| crystal | symmetry | case | theory | remark | result | experiment |
|---|---|---|---|---|---|---|
| tetragonal scandium palladium silicide ScPd5Si | P4/mmm, no. 123 | - | r²SCAN | - | volume 15.5 Å³ per atom | - |
| rhombohedral lead tin oxide Pb3SnO6 | R-3, no. 148 | - | r²SCAN | without LO-TO splitting | highest zone-center phonon 667 cm⁻¹ | - |
| VGeO4 | I-4 | -1% uniaxial strain along [001] | PBEsol | without LO-TO splitting | highest zone-center phonon 833 cm⁻¹ | - |
| trigonal lead germanide PbGe | P3m1, no. 156 | - | MACE-MPA-0 (machine-learned potential) | - | volume 32.3 Å³ per atom | - |
| hexagonal Y-Zr-In compound YZrIn | P6_3/mmc, no. 194 | - | PBEsol | - | theoretical band gap 0.00 eV | - |
| BaIrRhB2 | I-4m2 | - | r²SCAN | - | resistivity from phonons at 300 K (in the basal plane) 27.92 μΩ cm; resistivity from phonons at 300 K (along c) 53.33 μΩ cm; electron-phonon coupling constant λ 0.284; electrons' mean free path at 300 K 11.44 nm | - |
| monoclinic magnesium zinc cadmium telluride MgZnCd5Te7 | Cm, no. 8 | - | OFR2 | - | hole mass (harmonic mean over directions) 0.258 m_e | - |
| monoclinic C3SSe2Y6 | C2/m, no. 12 | (001) in-plane biaxial strain of +1% | r²SCAN | - | longest distance from Se to its first shell of neighbours 2.914 Å; strain normal to the (001) plane -0.539 % | - |
| tetragonal ordered Mg0.5Zn0.5O | I4_1/amd, no. 141 | - | PBEsol | - | elastic constant C33 262.4 GPa; elastic constant C44 111.3 GPa; Poisson's ratio (Hill average) 0.270; longitudinal speed of sound in a polycrystal 7.523 km/s; transverse speed of sound in a polycrystal 4.220 km/s; elastic Debye temperature 659.1 K | - |
| Sr6Cu2AuBi3 | Immm | - | HSE06 | doubtful | hole mass (harmonic mean over directions) 0.113 m_e | - |
| In2Al5As4Bi3 | R3m | +1.6% uniaxial strain along [1-100], other dimensions held | MACE-MPA-0 (machine-learned potential) | - | energy relative to the unstrained cell 1.535 meV/atom; uniaxial stress, positive in tension 1.063 GPa | - |
| tetragonal Nb-Au-Zn compound NbAu2Zn3 | P4/mmm, no. 123 | - | HSE06 | - | volume 16.0 Å³ per atom | - |
| In4GaAl3As8 | I-4m2 | - | r²SCAN | - | density 4.923 g/cm³; mean distance to the nearest neighbour 2.514 Å; lattice constant a 8.312 Å; lattice constant c 11.81 Å; mean distance from the As site to its 4 nearest neighbours 2.551 Å | - |
| orthorhombic lead sulfide PbS2 | Pnnm, no. 58 | - | PET-OMat-S (machine-learned potential) | - | volume 28.8 Å³ per atom | - |
| chalcopyrite As2GeZn | - | ε = -3% along [100], all other strain components zero | HSE06 | - | theoretical band gap 1.14 eV | unstrained As2GeZn (I-42d): band gap = 1.15 eV |
| tetragonal Y-Hf-In-Al compound YHfInAl | P4mm, no. 99 | - | r²SCAN | doubtful | mean Fermi velocity 3.517 10⁵ m/s | - |
| trigonal S3SeVW | P3m1, no. 156 | (0001) in-plane biaxial strain of +1% | rVV10 | - | magnetic moment 0.14 μB per atom | - |
| trigonal CsIO6Ti | P312, no. 149 | biaxially strained by -3% in the (0001) plane, cell otherwise fixed | r2SCAN+D3(BJ) | - | static dielectric constant 8.9 | - |
| cubic Zn-Y-Sc-Al compound ZnYScAl | F-43m, no. 216 | - | HSE06 | - | elastic constant C44 76.40 GPa; Poisson's ratio (Hill average) 0.224; longitudinal speed of sound in a polycrystal 5.529 km/s; transverse speed of sound in a polycrystal 3.297 km/s; elastic Debye temperature 392.9 K | - |
| triclinic BiBr5IInRb2 | P1, no. 1 | constrained to the K2InBiIBr5 lattice | PBEsol | doubtful | static dielectric constant 16.0 | - |
| tetragonal AgCdCuSiTe4 | I-4, no. 82 | (110) in-plane biaxial strain of -1% | SevenNet-l3i5 (machine-learned potential) | - | energy relative to the unstrained cell 1.229 meV/atom; mean in-plane stress, positive in tension -0.642 GPa | - |
| cubic V-Pt-Mg compound V6PtMg | Pm-3, no. 200 | - | LDA | - | formation energy -0.05 eV per atom | - |
| monoclinic Ac4I2N2SeTe | Cm, no. 8 | - | r²SCAN | - | formation energy -1.88 eV per atom | - |
| orthorhombic silver oxide Ag2O3 | Fdd2, no. 43 | (100) in-plane biaxial strain of -1% | HSE06 | - | lowest optical phonon at the zone centre (negative if imaginary) 116.5 cm⁻¹ | - |
| cubic Ti-Nb-Mo-Cu compound TiNbMoCu | F-43m, no. 216 | - | PBEsol | - | bulk modulus 185 GPa | - |
| hexagonal tin sulfide Sn2S | P6_3/mmc, no. 194 | - | LDA | - | density of states within about 0.2 eV of the Fermi level 0.379 states/eV per atom | - |
| NbWSSe3 | P3m1 | +1.6% biaxial strain in the (0001) plane | GFN1-xTB (tight binding) | doubtful: it relaxed to a cell whose proportions differ from the given one's by over 8% | theoretical band gap 0.00 eV | - |
| monoclinic BrI2InSn | Cm, no. 8 | - | r²SCAN | - | mean electronic relative permittivity 6.258; long-wavelength refractive index (mean over directions) 2.502 | - |
| monoclinic B3Ca5FO9 | Cm, no. 8 | at a pressure of 2 GPa | r²SCAN | without LO-TO splitting | highest zone-center phonon 1356 cm⁻¹ | - |
| monoclinic Cl3Te | Cm, no. 8 | at a pressure of 6 GPa | rVV10 | - | lowest optical phonon at the zone centre (negative if imaginary) 61.86 cm⁻¹ | - |
| rock-salt GaP | Fm-3m | - | PET-OMAD-S (machine-learned potential) | - | formation energy -0.06 eV per atom | GaP (sphalerite, F-43m): formation enthalpy = -24.9 kcal/mol (298 K, from cell with black phosphorus, emf) |
| trigonal lithium strontium lead antimonide Li2SrPbSb2 | P-3m1, no. 164 | - | PBEsol | without LO-TO splitting | highest zone-center phonon 313 cm⁻¹ | - |